Computed values

When the (010) surface plane of orthorhombic In₆IrBa (#71) is calculated with r²SCAN, the surface energy per unit area is 0.7 J m⁻². When tetragonal CrY₂O₆ (#121) is calculated with r2SCAN+U, the total magnetic moment per atom is 0.0 μ_B/atom. When tetragonal Bi₃Cd₄Rb (#123) is calculated with r²SCAN, the volume per atom is 33 A^3/atom. We ran PBEsol, for the best-conducting or the mean polarisation on B1 TbTe (wavelength: 532, thickness: 10) (remark: above a zero of ε1 at 2.09 eV that is too damped to count) and found that its lowest plasmon energy for the most conductive or the average polarisation is 13.53 eV. When the (121) surface plane of orthorhombic Lu₄LiGe₄ (#62) is calculated with r²SCAN, the surface energy per unit area is 1.2 J m⁻². We ran HSE on calcium-ferrite-type Co₂CaO₄ (temperature: 300) and found that its HSE06 lattice thermal conductivity κ_lat in the c direction at 300 K from the phonon Boltzmann equation is 19.24 W m-1 K-1. When the (101̄0) surface plane of trigonal Mn₂MgSb₂ (#164) is calculated with r²SCAN, the surface energy per unit area is 0.7 J m⁻². We ran r2SCAN0 on orthorhombic VMgCuO₄ (#63) and found that its total magnetic moment per atom is 0.0 μ_B/atom. When tetragonal SnBeCu₂Se₄ (#82) is calculated with r²SCAN, the formation energy per atom is -0.5 eV atom⁻¹. We ran HSE on tetragonal HfGeO₄ (#141) and found that its volume per atom is 12 A^3/atom. When HfGeO4 (I41/a) is measured, the volume is 10.34 Å³/atom (diffraction). We ran HSE on tetragonal ordered Ga₀.₅Al₀.₅P (#115) and found that its highest Γ-point phonon frequency without LO–TO splitting (HSE06) is 442 cm^-1, its absolute Raman efficiency of the dominant line in the 150 to 450 cm⁻¹ window at the HSE06 level is 307.4 10⁻⁹ per cm and steradian, its HSE06-calculated total Raman efficiency S_tot in the 150–450 cm⁻¹ window without LO lines is 641.8 10⁻⁹ per cm and steradian, its area of the dominant Raman band in the 150–450 cm⁻¹ window normalised to the whole-spectrum area, from the HSE06 hybrid functional is 46 % and its wavenumber of the most intense Raman band in the 150–450 cm⁻¹ region at the HSE06 level is 353 cm^-1. We ran HSE on monoclinic SnCdAg₂SeS₃ (#7) and found that its theoretical minimum vertical gap between the valence and conduction bands is 1.47 eV. When tetragonal FeCaO₂ (#113) is calculated with r2SCAN, for one domain at 0 K, the magnitude of the longitudinal piezoelectric coefficient d_33 along c is 0.0 pC/N. When tetragonal Pd₂BiLiO₄ (#129) is calculated with HSE, the theoretical bandgap energy is 1.8 eV. We ran HSE on cubic PtGeTe (#198) and found that its theoretical bandgap energy is 0.5 eV. We ran r²SCAN on Pr2Ga (Pnma) and found that its principal plasma energy ratio ħω_p,mid/ħω_p,max is 0.82, its solar-weighted absorptance of a planar surface is 41 %, its quasi-static Q_LSPR (−ε_1/ε_2) at 1064 nm is 0.00, its power reflection coefficient at 1064 nm is 63 % and its reflectance difference between polarizations at 1064 nm is 8 points.